Simulation summary

monoclinic BiSrO₂Br (space group P2₁/m) by mBEEF (remark: doubtful: it includes the strain energy of another functional's geometry) => formation energy -2.14 eV per atom
Sr5Nb3VO15 (space group P3m1) by r2SCAN => formation energy -3.20 eV per atom
orthorhombic IrGe (space group Pnma) by r2SCAN-L (remark: doubtful: it includes the strain energy of another functional's geometry) => formation energy -0.30 eV per atom [expt.: formation enthalpy = -66.2 kJ/mol (by direct synthesis calorimetry)]
ZrTaSnSe6 (space group Cm), sheet, 1 layer by PET-OMat-S (machine-learned potential) (remark: doubtful: it includes the strain energy of another functional's geometry) => formation energy -0.80 eV per atom
Pd14BiPbAs4 (space group Cmmm) by MACE-MPA-0 (machine-learned potential) => formation energy -0.34 eV per atom
RbBS3 (space group P21/c) by r2SCAN => formation energy -0.87 eV per atom
orthorhombic Sc₂SiSe (space group Cmcm) by r2SCAN => formation energy -1.39 eV per atom
tetragonal Cu₂Pd₃V (space group P4/mmm) by PBEsol => formation energy -0.17 eV per atom